We ran r2SCAN on Sr$_{6}$Ru$_{5}$O$_{18}$ (P3, #143) and found that its ΔH$_{f}$ is -2.06 eV per atom.

We ran r2SCAN on Sr$_{2}$Si$_{3}$O$_{8}$ (P2$_{1}$/c, #14) and found that its modulus of rigidity is 36 GPa and its Young's modulus E is 91 GPa.

When the (001) Sc$_{5}$GaS$_{4}$ surface (I4/m, #87) is calculated with r2SCAN, the surface energy per unit area is 0.72 J/m².

When TiPt$_{5}$Ga (P4/mmm, #123) is calculated with r2SCAN, the ΔH$_{f}$ is -0.80 eV per atom.

We ran r2SCAN on the (10-14) surface of Sr2PI (R-3m) and found that its surface energy per unit area is 0.40 J/m².

We ran HSEsol on EuBi$_{11}$O$_{11}$(SO$_{3}$)$_{6}$F (P1, #1) (remark: the magnetic order is undecided) and found that its magnetic moment is 0.15 μB/atom.

When Ti15TeO32 (P1) is calculated with r2SCAN, the calculated E$_{gap}$ is 1.40 eV.

We ran r2SCAN+U on Ge$_{2}$MoO$_{6}$ (P4$_{2}$/mnm, #136) and found that its volume is 10.1 Å3/atom.

When the (121) Pt$_{2}$Cd$_{5}$ surface (Ibam, #72) (slab: large) is calculated with r2SCAN, the E$_{ads}$(H) from r2SCAN is -0.34 eV, the CO adsorption energy (r2SCAN) is -1.10 eV and the E$_{ads}$(H) − E$_{ads}$(CO) (r²SCAN) is 0.76 eV.

When interstitial H in Au$_{2}$In$_{3}$ (P6$_{3}$/mmc, #194) is calculated with r2SCAN (remark: in a cell of 30 atoms), the binding energy of a single interstitial H atom is -0.78 eV and the change in cell volume induced by one extra hydrogen atom is 7.3 Å³.

We ran r2SCAN+rVV10 on the (100) Ca$_{3}$Pd$_{12}$Ag surface (Im$\bar{3}$m, #229) and found that its surface energy per unit area is 1.63 J/m².

When Ca4PbO5 (C2/m) is calculated with the study of doping limits (r2SCAN, against HSE06's band edges), the Fermi-level limit for hole doping, measured upward from the top of the valence band is 0.65 eV and the n-type doping limit below the conduction band minimum is 1.59 eV.

When the (100) TaNi$_{5}$Be$_{2}$ surface (P4/nmm, #129) (treated as non-magnetic) is calculated with r2SCAN, the work function φ is 4.81 eV.

Experimentally, SrAu2O4 (I41/a) has a volume of 13.88 Å³/atom (diffraction). When SrAu$_{2}$O$_{4}$ (I4$_{1}$/a, #88) is calculated with r2SCAN, the volume is 14.1 Å3/atom.

When Ti3Cu2ZnAl6 (P4/mmm) is calculated with r2SCAN+rVV10, the magnetic moment is 0.00 μB/atom.

When AgMg6GaSe8 (P-42m) is calculated with r2SCAN, the D$_{calc}$ is 3.82 g/cc and the atomization energy per atom is 3.49 eV per atom.

We ran r2SCAN on TlTa$_{4}$Sb$_{11}$O$_{32}$ (P1, #1) and found that its ΔH$_{f}$ is -1.91 eV per atom.

We ran r2SCAN+rVV10 on Mg$_{18}$GeSe$_{6}$S$_{13}$ (P1, #1) and found that its volume is 18.5 Å3/atom.

When the (311) Ba$_{2}$BiAlO$_{6}$ surface (Fm$\bar{3}$m, #225) is calculated with r2SCAN+rVV10 (remark: may be polar), the surface energy per unit area is 1.14 J/m².

When GeSi$_{3}$ (Pmma, #51) is calculated with r2SCAN+rVV10, the magnetic moment is 0.00 μB/atom.

When Mo3Re2C (P4132) is calculated with r2SCAN, the bulk modulus K is 327 GPa.

We ran r2SCAN on ThCu$_{4}$Ag (F$\bar{4}$3m, #216) and found that its bulk modulus K is 126 GPa.

We ran r2SCAN (on a learned potential's structures, which DFT didn't relax again where its forces were small, with any size correction from that potential's own relaxations) on InGa$_{2}$AlO$_{6}$ (C2/m, #12) (ion: H, by: interstitial, directions: 1) and found that its diffusion barrier of interstitial hydrogen along the most favourable path is 0.14 eV.

When Sr$_{2}$CoNbO$_{6}$ (Fm$\bar{3}$m, #225) is calculated with r2SCAN, the calculated smallest direct gap is 1.55 eV.

When Pd$_{5}$Cu$_{2}$Ga (P4/mmm, #123) is calculated with r2SCAN, the volume is 13.9 Å3/atom.

When the (0001) Mg$_{12}$Zn$_{7}$Al$_{2}$ surface (P3, #143) is calculated with the study of adsorption in HSE06+D4 (starting from r2SCAN's structures), the ΔE$_{ads}$(OH) at the HSE06-D4 level is -1.59 eV, the ΔE_Cl* (HSE06+D4) is -1.80 eV and the E$_{ads}$(Cl) − E$_{ads}$(OH) (HSE06+D4) is -0.22 eV.

We ran r2SCAN on IrB$_{2}$ (iridium diboride) (P6$_{3}$/mmc, #194) and found that its volume is 9.5 Å3/atom.

We ran r2SCAN on K$_{3}$Ba$_{70}$(BO$_{3}$)$_{24}$P$_{23}$ (P$\bar{3}$m1, #164) and found that its signed distance to the hull of all other phases (positive above) is 21 meV/atom.

When Hg$_{4}$Ti$_{2}$Te$_{3}$S (P$\bar{3}$m1, #164) is calculated with r2SCAN, the ΔH$_{f}$ is -0.56 eV per atom.

We ran r2SCAN+rVV10 on the (2$\bar{1}$$\bar{1}$3) Tl$_{8}$TiO$_{6}$ surface (R$\bar{3}$, #148) and found that its surface energy per unit area is 0.32 J/m².

We ran r2SCAN on the (11-23) surface of Ti4Mo3Co (R-3m) and found that its work function φ is 4.03 eV.

When La3RuPt2In3 (P-62m) is calculated with r2SCAN, the ΔH$_{f}$ is -0.88 eV per atom.